Calculated properties

Crystal  Symmetry  Theory  Remark  Highest phonon wavenumber at q = 0 (without LO–TO splitting) [1/cm]  experiment
Ta2WCN2  P-6m2  PET-OMat-S (machine-learned potential)  without LO-TO splitting  684  -
AlN (aluminium nitride)  F-43m  r²SCAN  without LO-TO splitting  664  AlN (F-43m): highest zone-centre phonon 646 cm⁻¹ (film, infrared spectroscopic ellipsometry)